Calculated properties

crystal	symmetry	case	functional	calculated energy band gap [eV]	observed
rhombohedral Pb4MgS2Se3	R-3m	-	PBE0	1.38	-
orthorhombic Ti3Nb	Pmmn	+1.5% shear strain between [100] and [010]	r2SCAN	0.00	unstrained Ti3Nb (phase not stated): band gap = 0 eV (a metal, no gap)
tetragonal Al2SnTe	I-42d	on the lattice of Al2SnSe	DD-r2SCANH	1.50	-
CuInSeS	Cc	P1 order with 67% unlike pairs	HISS	1.47	CuInSeS (alloy, I-42d): band gap = 1.2 eV
monoclinic C20H8N2S4	P21	at 4.5 GPa	HSE12	2.32	-
rhombohedral Ru6Co	R-3m	at 1.5 GPa	HSE06	0.00	-
cubic ZrCo4Cu	F-43m	spins parallel	HSE06	0.00	-
tetragonal nickel dioxide	P42/mnm	-	PBEsol+DMFT	0.00	-
orthorhombic BaLa2O4	Cmcm	+0.75% uniaxial strain along [100]	HSE06	3.87	-
monoclinic In4P2BiSb	Pm	Pm order with 83% unlike pairs	PBEsol	0.00	-
trigonal Ir7Ge2Si2	P3m1	on the lattice of Ni7Ge2Si2	PBEsol	0.00	-
rhombohedral antimony sulfide	R-3c	at 1.5 GPa	HSE06	1.53	Sb2S3 (stibnite, Pnma) at ambient pressure: band gap = 1.72 eV